rhombohedral Cd3MgS2Te2 (R3m, No. 160) by DFT (r2SCAN) -> hole effective mass (harmonic mean over directions) 0.312 mₑ
Cs3KAu2P2 (Pm), on the lattice of Cs3KAg2P2 by hybrid DFT (HSE06) -> theoretical band-gap energy 1.4 eV
tetragonal ordered Zr2As0.25P0.75 (I4mm, No. 107) by MACE-MPA-0 (machine-learned potential) -> ΔH_f -1.0 eV atom⁻¹
orthorhombic ordered Ba0.5Sr0.5 (Pmmn, No. 59) by PET-OMAD-S (machine-learned potential) -> mean atomic volume 55 Å³ per atom
ilmenite-type LiAsO3 (R-3) by hybrid DFT (HSE06) -> mean atomic volume 10 Å³ per atom; vs measured: volume 9.48 Å³/atom (diffraction)
Al4P2AsSb (P3m1), on the lattice of Ga4P2AsSb by M06-2X -> theoretical band-gap energy 3.1 eV
rhombohedral In3GaNSb3 (R3m, No. 160) by PET-MAD-S 1.6 (machine-learned potential) -> lowest zone-center optical phonon frequency (negative if imaginary) 27.53 cm^-1
monoclinic RaS2 (C2/c, No. 15) by hybrid DFT (HSE06) -> mean atomic volume 32 Å³ per atom
wolframite-type MgWO4 (P2/c) by r²SCANh -> theoretical minimum vertical band gap 4.806 eV; vs measured: band gap 4.06 eV (wolframite, direct, optical absorption)
tetragonal B4CO4 (I-4, No. 82), at 10 GPa by LC-ωPBE -> theoretical band-gap energy 12.6 eV
rhombohedral In5N2PAs2 (R3m, No. 160) by DFT (PBEsol) -> θ_D from the mean sound velocity 259.3 K
monoclinic Al4TeSe2S (Pm, No. 6) by rVV10 -> mean atomic volume 27 Å³ per atom
Co2NiCu3Sn6 (R-3), at 12 GPa by DFT (r2SCAN) -> mean atomic volume 16 Å³ per atom
tetragonal In2SrF4 (I4/mmm, No. 139) by r²SCAN+rVV10 -> lowest zone-center optical phonon frequency (negative if imaginary) 57.52 cm^-1
trigonal AlSiCN (P3m1, No. 156) by DFT (r2SCAN) -> mean atomic volume 10 Å³ per atom
HfTaSi (P4/nmm) by TM -> theoretical band-gap energy 0.0 eV
Cs2NaCdF6 (Fm-3m), +1.2% biaxial strain in the (001) plane by hybrid DFT (HSE06) (remark: without LO-TO splitting) -> ω_max(Γ) 452 cm^-1
tetragonal CoRuAg (I4mm, No. 107) by PBEsol+SOC -> net magnetization 0.3 μ_B/atom
tetragonal Ba2Ag2SeTeBr2 (P4mm, No. 99) by DFT (r2SCAN) -> ΔH_f -1.5 eV atom⁻¹
monoclinic barium triselenide (BaSe3) (C2/m, No. 12) by DFT (PBEsol) (remark: doubtful) -> relative energy E_rel (reference: P-421m structure) 56.58 meV/atom
tetragonal KBiZr2O6 (P4mm, No. 99), on the lattice of KBiTi2O6 by hybrid DFT (HSE06) (remark: doubtful: it relaxed to a cell whose proportions differ from the given one's by over 8%; without LO-TO splitting) -> ω_max(Γ) 904 cm^-1
argyrodite Li6PO5Cl by r²SCAN+D4 -> mean atomic volume 11 Å³ per atom
tetragonal Ba4BiTeSBr (I-4m2, No. 119) by hybrid DFT (HSE06) -> theoretical minimum vertical band gap 1.168 eV, hole effective mass (harmonic mean over directions) 0.378 mₑ
hexagonal WPt5 (P-62m, No. 189), at 3 GPa by DFT (r2SCAN) (remark: without LO-TO splitting) -> ω_max(Γ) 188 cm^-1
SrAgSi (I-4m2) by DFT-LDA -> D(E) averaged from about 0.2 eV below to about 0.2 eV above E_F 0.610 states/eV per atom
trigonal Ga2AlN3 (P3m1, No. 156) by HSE06+BSE -> refractive index at 589 nm including excitonic effects 2.326
cubic TiCrNiAl (F-43m, No. 216), -2.4% uniaxial strain along [001] by LAK -> largest local magnetic moment (spin contribution) 3.746 Bohr magnetons
rhombohedral ordered Cd0.5Hg0.5S (R3m, No. 160), at 6 GPa by HISS (remark: without LO-TO splitting) -> ω_max(Γ) 341 cm^-1
Li2Ga2Se3S (C2) by SevenNet-0 (machine-learned potential) -> mean atomic volume 23 Å³ per atom
monoclinic PdAuZn (Cm, No. 8), -2.25% biaxial strain in the (001) plane by PET-OMat-S (machine-learned potential) (remark: without LO-TO splitting) -> ω_max(Γ) 190 cm^-1
tetragonal Co8B3C (P422, No. 89) by hybrid DFT (HSE06) (remark: doubtful: it relaxed to a cell whose proportions differ from the given one's by over 8%) -> mean atomic volume 9 Å³ per atom
tetragonal HfSn2 (I4/mmm, No. 139) by DFT-LDA -> D(E) averaged from about 0.2 eV below to about 0.2 eV above E_F 0.909 states/eV per atom, mean Fermi speed 4.920 10⁵ m/s